isoferroplatinum (FePt3): theory against experiment

Formation energy. Calculations give -0.216 eV/atom with DFT (PBE), -0.13 eV/atom with DFT-LDA, -0.299 eV/atom with r2SCAN meta-GGA, -0.294 eV/atom with r²SCAN+rVV10, -0.275 eV/atom with r²SCAN+rVV10, corrected for spin-orbit coupling, -0.213 eV/atom with BEEF-vdW, -0.213 eV/atom with PET-OMat-S (machine-learned potential), -0.195 eV/atom with revPBE+D3, -0.231 eV/atom with revPBE, -0.429 eV/atom with HSEsol, -0.213 eV/atom with BEEF-vdW, with its ensemble's spread, -0.291 eV/atom with r²SCAN+D3, -0.28 eV/atom with r²SCAN, corrected for spin-orbit coupling and -0.442 eV/atom with HSE06 hybrid DFT. Measurements give -82.78 kJ/mol, or -0.2145 eV/atom (formation enthalpy, high-temperature direct synthesis calorimetry) and -82.6 kJ/mol, or -0.214 eV per atom (formation enthalpy, give or take 0.024).